Computed values

- yttrium orthochromite (space group Pm-3m, No. 221), same cell size and shape as YTiO3: GGA-PBEsol highest spin moment of any atom 2.630 μB [experiment: unstrained YCrO3 (orthorhombic perovskite, Pnma): ordered moment 2.45 μB (for Cr, 12 K, neutron powder diffraction)]
- CaCrSnO5 (space group C2/c, No. 15): r²SCAN highest spin moment of any atom 2.170 μB
- LiAg2CrO3 (space group P42/mnm): r²SCAN highest spin moment of any atom 2.850 μB
- Sr2RuMnO6 (space group I4/m, No. 87): r²SCAN highest spin moment of any atom 3.600 μB
- GeCr2SiTe6 (space group R3, No. 146), +1.5% [1-100]/[11-20] shear strain: rVV10 highest spin moment of any atom 2.994 μB, E(ε) − E(0) 0.682 meV/atom, shear component of the stress tensor 0.504 GPa
- AuMnV2O7 (space group C2, No. 5): GGA-PBE (remark: doubtful) highest spin moment of any atom 3.123 μB
- Eu3O2S (space group P-3m1, No. 164): HSEsol highest spin moment of any atom 6.708 μB
- GaFeO3 (space group R3c, No. 161), same cell size and shape as InFeO3: r²SCAN highest spin moment of any atom 4.143 μB [experiment: unstrained GaFeO3 (Pc2_1n, Pna21): ordered moment 3.9 μB (for Fe, Fe1 site)]